Computed values

Cd4SeS2Te (space group Pm)
functional: PET-OMat-S+D3(BJ) (machine-learned potential)
B0: 51 GPa

ordered PbSe0.25Te0.75 (space group P4/mmm, tetragonal)
functional: LC-ωPBE
calculated bandgap: 4.67 eV

ordered In0.5Al0.5Sn (space group P4/mmm, tetragonal)
functional: SCAN
remark: doubtful
average Fermi velocity: 11.24 10⁵ m/s

Ga6N5As (space group P31m, trigonal)
functional: SevenNet-0+D3(BJ) (machine-learned potential)
G_Hill: 45.24 GPa
Young's modulus (Voigt–Reuss–Hill average): 119.7 GPa
stiffness matrix element C11: 165.5 GPa
stiffness matrix element C12: 82.07 GPa
stiffness matrix element C13: 76.63 GPa
stiffness matrix element C33: 219.5 GPa

PdLa2Mg2 (space group I4/mmm, tetragonal), (001) biaxial strain, ε = +1.5%
functional: r2SCAN+SOC
volume per atom: 27.8 Å3/atom

AgLi3Sr2Ba2As4 (space group Imm2, orthorhombic)
functional: HSE
calculated bandgap: 1.37 eV

MgRh5 (space group R32)
functional: r2SCAN+D3(BJ)
volume per atom: 13.8 Å3/atom

Ir2CuAl (space group Fm-3m)
functional: MACE-MPA-0 (machine-learned potential)
formation energy from the elements: -0.38 eV/atom

RbC2O2 (space group C2/m, monoclinic)
functional: r²SCAN
remark: doubtful: it relaxed to a cell whose proportions differ from the given one's by over 8%; without LO-TO splitting
ω_max(Γ): 1797 cm⁻¹

Ti2CaSrN4 (space group P4mm, tetragonal)
functional: SevenNet-l3i5 (machine-learned potential)
formation energy from the elements: -1.43 eV/atom

ZnYPO (space group P4/nmm, tetragonal)
functional: AM05
remark: doubtful: it includes the strain energy of another functional's geometry
formation energy from the elements: -1.86 eV/atom

BeMg3Se2Te2 (space group R3m, rhombohedral)
functional: HSE
calculated bandgap: 2.51 eV

ZnCN2 (space group R-3m)
functional: GGA-PBEsol
volume per atom: 10.4 Å3/atom
observed: ZnCN2 (I-42d): volume = 13.16 Å³/atom (293 K, diffraction)

Co2Fe2MnSc (space group Imm2, orthorhombic)
functional: GAM
net spin moment: 1.95 Bohr magnetons per atom

Zr3TiV4Ge4 (space group I4mm)
functional: GGA-PBEsol
stiffness matrix element C33: 318.3 GPa
stiffness matrix element C44: 98.16 GPa
Voigt-Reuss-Hill Poisson ratio ν_VRH: 0.312
longitudinal sound speed in the polycrystalline material: 6.000 km s⁻¹
transverse acoustic velocity vT in polycrystalline form: 3.138 km s⁻¹
Debye characteristic temperature from elastic data: 414.6 K

Mo6NbV (space group Amm2, orthorhombic)
functional: r²SCAN
electron-phonon coupling constant λ: 0.265
300 K electron mean free path: 16.73 nm